DFT results

TaSe2 in R-3m, #166, two-dimensional crystal, thickness 1 layer by HSEsol → work function 4.77 eV; vs observed: TaSe2 (P63/mmc): work function = 5.5 eV (film, 4 layers, in-situ ultraviolet photoemission)
SrBiAs in Cmcm, (001) surface, 4.3 Å film by DFT-PBEsol → work function 3.84 eV
Y5RuCu4, (110) film, about 7 Å thick, with Pd for the outermost Cu by DFT-HSE06 → work function 3.37 eV
Co2PtNi3 in Amm2, #38, (010) surface, 3.9-Å-thick slab by DFT-r2SCAN → work function 4.54 eV
BaSrAl2 in Cmcm, #63, (110) surface, 13.1-Å-thick slab by WC → work function 2.70 eV
Heusler ErCu2In, (110) surface, 4.6-Å-thick slab by DFT-PBEsol → work function 3.13 eV
ZrPt8 in I4/mmm, #139, (100) surface, 8.4-Å-thick slab by DFT-HSE06 → work function 5.30 eV
Hf3PtAl3Ge2 in P-62m, #189, (10-10) surface, 11.7-Å-thick slab by HSE12s → work function 3.65 eV
CoPt3 in R-3m, (11-20) surface, 13.6 Å film by DFT-PBEsol → work function 5.07 eV
HfMo2N3 in P6322, #182, (10-10) surface, 4.3-Å-thick slab by DFT-PBEsol → work function 3.56 eV
Ti2Ni2GeSi in Pmc21, #26, (010) surface, 7.0-Å-thick slab by DFT-r2SCAN → work function 4.00 eV
TaRu6Ga5 in Cmmm, (010) surface, 6.4 Å film by rMS-RPBEl → work function 4.44 eV
CaRuCoSi2 in I-4m2, #119, (100) surface, 12.0-Å-thick slab by DFT-PBEsol → work function 4.27 eV
La3In2Ga in P-3m1, #164, (10-10) surface, 14.1-Å-thick slab by DFT-r2SCAN → work function 3.03 eV
Ca2Mn2P2N in C2/m, (010) surface, 3.7 Å film by DFT-HSE06 → work function 3.70 eV
Zr2VS4Te2, sheet by rMS-RPBEl (remark: doubtful) → work function 5.49 eV
NbPt3, (100) surface slab, around 9 angstroms thick, outermost platinum swapped out for nickel by DFT-r2SCAN → work function 4.48 eV
Sc2SiSe in R-3m, #166, (11-20) surface, 7.6-Å-thick slab by DFT (LDA) → work function 4.22 eV
TiNbAl6 in C2/m, #12, (010) surface, 9.5-Å-thick slab by DFT-r2SCAN → work function 4.41 eV
Ti3Mo5 in C2/m, #12, (010) surface, 4.5-Å-thick slab by DFT-PBEsol → work function 4.61 eV
Zr2Co2Sn in P4/mbm, #127, (100) surface, 10.6-Å-thick slab by SOGGA → work function 3.47 eV
Ti6O in Cmmm, #65, (010) surface, 8.1-Å-thick slab by BEEF-vdW → work function 3.66 eV
LaRuZn in P-62m, #189, (10-10) surface, 6.0-Å-thick slab by DFT-r2SCAN → work function 2.78 eV
RuZn3 in I4/mmm, #139, (100) surface, 7.4-Å-thick slab by DFT-PBEsol → work function 4.42 eV
ScNiAl2 in Cmcm, #63, (001) surface, 16.6-Å-thick slab by DFT-r2SCAN → work function 4.04 eV
TaNbSn in I4mm, #107, (110) surface, 12.4-Å-thick slab by TASK → work function 3.92 eV
HfTaS2Se2, substitutional Ti impurity at the Hf site (TiHf) in a sheet, substitution level 1/6 by r²SCAN+rVV10 (remark: doubtful) → work function 5.06 eV
Fe4CoAl2 in R-3m, (0001) surface, 5.8 Å film by DFT (LDA) → work function 4.65 eV
MgYPd4Sn2 in R-3m, #166, (10-10) surface, 6.7-Å-thick slab by DFT (LDA) → work function 4.14 eV
MgCuAs in P63mc, #186, (10-10) surface, 10.6-Å-thick slab by r²SCAN+rVV10 (remark: doubtful) → work function 4.53 eV
ScNiAlN in P4/nmm, (100) surface, 6.6 Å film by DFT-r2SCAN → work function 3.65 eV
MoP2 in Cmc21, (100) surface, 6.2 Å film by DFT-r2SCAN → work function 4.48 eV